With DFT-LDA, we obtain for Au2CTa2 (space group #166) a density of states within about 0.2 eV of the Fermi energy of 0.500 states/eV per atom.
Calculations on Ag2AlBaSe4 (space group #121) (with the lattice vectors of BaAg2InSe4) with MS0 yield a density of states within about 0.2 eV of the Fermi energy of 0.371 states/eV per atom.
Calculations on N3Y2Zr (space group #164) with LAK yield a density of states within about 0.2 eV of the Fermi energy of 0.181 states/eV per atom.
Calculations on Au2CuNi3Sn2 (space group #6) with HSEsol yield a density of states within about 0.2 eV of the Fermi energy of 0.340 states/eV per atom.
Calculations on Mg2NY6 (space group #225) ((001) in-plane biaxial strain of -2.4%, no out-of-plane cell relaxation) with DFT-LDA yield a density of states within about 0.2 eV of the Fermi energy of 1.206 states/eV per atom.
With WC, we obtain for HgSeSi (space group #156) (at 3 gigapascals) a density of states within about 0.2 eV of the Fermi energy of 0.303 states/eV per atom and a Fermi velocity averaged over the Fermi surface of 8.627 10⁵ m/s.
With TM, we obtain for AuCoIn6NiPd (space group #6) (under biaxial strain of -3% in the (001) plane) a density of states within about 0.2 eV of the Fermi energy of 0.375 states/eV per atom.
Calculations on PtAg (space group R-3m) (-0.5% biaxial strain in the (0001) plane) with DFT-LDA yield a density of states within about 0.2 eV of the Fermi energy of 0.708 states/eV per atom and a Fermi velocity averaged over the Fermi surface of 5.136 10⁵ m/s.
Calculations on Zr4Pt2NiPd (space group Pm) (+0.8% biaxial strain in the (001) plane) with r2SCAN meta-GGA yield a density of states within about 0.2 eV of the Fermi energy of 0.703 states/eV per atom, a strain energy of 1.165 meV/atom and a mean in-plane stress σ_∥ (positive = tensile) of 1.320 GPa.
Calculations on CrRu3 (space group Pmmn) with MS-B86bl yield a density of states within about 0.2 eV of the Fermi energy of 0.957 states/eV per atom.
Calculations on Pt2S3Se3Ta (space group #8) ((100) in-plane biaxial strain of +3.6%, no out-of-plane cell relaxation) with r2SCAN+D3(BJ) yield a density of states within about 0.2 eV of the Fermi energy of 0.508 states/eV per atom, a strain energy of 20.80 meV/atom and a mean in-plane stress σ_∥ (positive = tensile) of 4.146 GPa.
Experimentally, unstrained Fe3Ge (hexagonal kagome, Mn3Sn type, P63/mmc) has an ordered moment of 2 μB (for Fe). Calculations on D019 Fe3Ge (space group #194) (under biaxial strain of -3.6% in the (0001) plane) with GGA-PBEsol yield a density of states within about 0.2 eV of the Fermi energy of 1.015 states/eV per atom, a DOS spin polarization near E_F of -4.77 %, a largest single-site spin moment (m_max) of 1.874 μB, a magnetocrystalline anisotropy energy E_MCA (positive favors an easy axis) of 0.086 meV/atom, a K_u of 1.262 MJ/m³ and an orbital magnetic moment of the most magnetic element of 0.046 μB.
With optB86b-vdW, we obtain for C2Si2Ta3Ti (space group #156) a density of states within about 0.2 eV of the Fermi energy of 0.412 states/eV per atom.
With HSE06 hybrid DFT, we obtain for Pt2Si2Zn (space group #164) (at 8 gigapascals) a density of states within about 0.2 eV of the Fermi energy of 0.231 states/eV per atom.
Calculations on CuNiPdSn (space group #47) ([001], [010] shear strain component = +2.4%) with HSE06 hybrid DFT yield a density of states within about 0.2 eV of the Fermi energy of 0.313 states/eV per atom, a Fermi velocity averaged over the Fermi surface of 7.867 10⁵ m/s, a strain energy of 1.899 meV/atom and a shear stress of 1.751 GPa.
With GGA-PBEsol, we obtain for Cd3Pb2SeTe4 (space group #107) (at 3 gigapascals) a density of states within about 0.2 eV of the Fermi energy of 0.208 states/eV per atom.
With r2SCAN meta-GGA, we obtain for AgAl3Pr (space group #107) ((100) in-plane biaxial strain of +1.5%, no out-of-plane cell relaxation) a density of states within about 0.2 eV of the Fermi energy of 0.861 states/eV per atom, a DOS spin polarization near E_F of 59.93 %, a largest single-site spin moment (m_max) of 2.100 μB, a strain energy of -3.767 meV/atom and a mean in-plane stress σ_∥ (positive = tensile) of 2.294 GPa.
With revTPSS, we obtain for P4SbY5 (space group #166) a density of states within about 0.2 eV of the Fermi energy of 0.161 states/eV per atom.
With AM05, we obtain for Ni2AgCu2In (space group P-6m2) a density of states within about 0.2 eV of the Fermi energy of 0.533 states/eV per atom.
With HSE12s, we obtain for RhSn2 (space group #140) a density of states within about 0.2 eV of the Fermi energy of 0.248 states/eV per atom.
Calculations on Co4EuP3 (space group #123) (with the lattice vectors of EuCu4P3) with r2SCAN meta-GGA yield a density of states within about 0.2 eV of the Fermi energy of 0.926 states/eV per atom, a DOS spin polarization near E_F of 31.26 %, a Hill shear modulus of 53.52 GPa, a VRH Young's modulus of 113.5 GPa, an elastic tensor component C11 of 148.4 GPa and an elastic tensor component C12 of -20.54 GPa.
With r2SCAN+rVV10, we obtain for Cu4Sc3 (space group #139) (under biaxial strain of +1.6% in the (001) plane) a density of states within about 0.2 eV of the Fermi energy of 0.483 states/eV per atom, a DOS spin polarization near E_F of 26.69 % and a largest single-site spin moment (m_max) of 0.321 μB.
With MS-PBEl, we obtain for Al3GaLa2Pd4 (space group #115) (-2.4% axial strain in the [001] direction) a density of states within about 0.2 eV of the Fermi energy of 0.612 states/eV per atom and a uniaxial stress (tension positive) of -1.334 GPa.
With r2SCAN+SOC, we obtain for MnGa2 (space group P4/mmm) a density of states within about 0.2 eV of the Fermi energy of 0.395 states/eV per atom, a largest single-site spin moment (m_max) of 2.477 μB and a largest absolute orbital contribution to an atom's magnetic moment of 0.002 μB.
With r2SCAN meta-GGA, we obtain for CuNpOP (space group #129) (uniaxial [001] strain of +2.4%, laterally clamped) a density of states within about 0.2 eV of the Fermi energy of 0.482 states/eV per atom, a DOS spin polarization near E_F of 89.09 % and a largest single-site spin moment (m_max) of 3.188 μB.
Calculations on NbPtS2Se2 (space group #6) (at 4 gigapascals) with rev-vdW-DF2 yield a density of states within about 0.2 eV of the Fermi energy of 0.450 states/eV per atom.
With r2SCAN meta-GGA, we obtain for GaHf4N2Ni (space group #187) (with the lattice vectors of Hf4ZnGaN2) a density of states within about 0.2 eV of the Fermi energy of 0.579 states/eV per atom.
With DFT-LDA, we obtain for In2Zr2Se3S3 (space group Pm) (+1% biaxial strain in the (001) plane) a density of states within about 0.2 eV of the Fermi energy of 0.586 states/eV per atom.
With r2SCAN+SOC, we obtain for delafossite CoO2Pt (-3% axial strain in the [1-100] direction) a density of states within about 0.2 eV of the Fermi energy of 0.122 states/eV per atom.
With DFT-LDA, we obtain for V3CP (space group Cmcm) (+1% biaxial strain in the (001) plane) a density of states within about 0.2 eV of the Fermi energy of 0.755 states/eV per atom.
With r2SCAN meta-GGA, we obtain for Cd3Cu2O5 (space group Immm) (on the lattice of Ca3Cu2O5) a density of states within about 0.2 eV of the Fermi energy of 0.241 states/eV per atom.
With GGA-PBEsol, we obtain for CoIrTi4 (space group #123) ([100], [001] shear strain component = +2.4%) a density of states within about 0.2 eV of the Fermi energy of 0.628 states/eV per atom, a DOS spin polarization near E_F of 2.04 %, a strain energy of 2.323 meV/atom and a shear stress of 2.183 GPa.